Computed values

Stillinger-Weber (force field) gives ordered Zn$_{0.5}$Cd$_{0.5}$S$_{0.5}$Se$_{0.25}$Te$_{0.25}$ (space group Ama2, no. 40) a V/N of 25.1 Å3/atom.

r2SCAN gives BaSrZrS4 (space group P21/m) a V/N of 29.5 Å3/atom.

PBEsol predicts that MgHg3Se4 (space group Fmm2) has a V/N of 28.3 Å3/atom.

PET-OMat-S (machine-learned potential) gives ordered In$_{0.75}$Ga$_{0.25}$As (space group I4/mmm, no. 139) (-1.6% biaxial strain in the (001) plane) a V/N of 22.3 Å3/atom.

PBEsol gives FePt$_5$ (space group C2/m, no. 12) a V/N of 14.6 Å3/atom.

PET-OMAD-S (machine-learned potential) predicts that PdAg$_2$Cu$_3$Sn$_6$ (space group P3m1, no. 156) (+1% uniaxial strain along [0001]) has a V/N of 19.9 Å3/atom.

r2SCAN predicts that parkerite-type Pd$_3$Bi$_2$Se$_2$ (-0.75% uniaxial strain along [001]) has a V/N of 22.3 Å3/atom.

PET-OMAD-S+D3(BJ) (machine-learned potential) predicts that C18H12 (space group C2/c) (at 2 GPa) has a V/N of 8.0 Å3/atom. In the lab, C18H12 (C2/c) at ambient pressure shows a volume of 9.49 Å³/atom (125 K, diffraction).

r2SCAN predicts that WPt3 (space group R-3m) has a V/N of 15.4 Å3/atom.

r2SCAN gives Rh$_2$CuGe (space group Fm$\bar{3}$m, no. 225) a V/N of 13.0 Å3/atom.

PBEsol predicts that SrPd$_2$GaAl (space group I$\bar{4}$m2, no. 119) has a V/N of 19.7 Å3/atom.

r²SCAN+rVV10 gives Ge2Sb2Se5 (space group P3m1) a V/N of 24.6 Å3/atom.

PBEsol gives IrCu11 (space group P-62m) (+1.5% biaxial strain in the (11-20) plane) a V/N of 11.8 Å3/atom.

PBEsol gives ordered In$_{0.5}$Ga$_{2.5}$BP$_4$ (space group R3m, no. 160) (+0.8% uniaxial strain along [0001]) a V/N of 18.6 Å3/atom.

CHGNet 0.3.0 (machine-learned potential) predicts that BaTa$_4$C$_6$ (space group P4/mmm, no. 123) (-1% uniaxial strain along [110]) has a V/N of 15.2 Å3/atom.

Stillinger-Weber (force field) gives ordered Hg$_{0.6}$Zn$_{0.4}$S (space group I$\bar{4}$m2, no. 119) a V/N of 22.8 Å3/atom.

r2SCAN gives HfWMn4 (space group F-43m) (+3% uniaxial strain along [111]) a V/N of 13.0 Å3/atom.

PET-OMat-S (machine-learned potential) gives MgLuAg$_2$ (space group P4/mmm, no. 123) a V/N of 20.7 Å3/atom.

HSEsol gives WRu$_6$Ti$_5$ (space group Cmmm, no. 65) a V/N of 14.0 Å3/atom.

r²SCAN+D3(BJ)-ATM gives Y$_3$GaO$_6$ (space group R3, no. 146) a V/N of 13.0 Å3/atom.

r2SCAN predicts that CaInSn (space group P63/mmc) (at 2 GPa) has a V/N of 25.8 Å3/atom.

SG4 gives Pt5AgSi (space group P4/mmm) a V/N of 15.3 Å3/atom.

r2SCAN gives Sb3Al2P4As (space group R3m) a V/N of 28.6 Å3/atom.

PBE+U gives GdAu$_2$ZnAl (space group Cmme, no. 67) a V/N of 20.2 Å3/atom.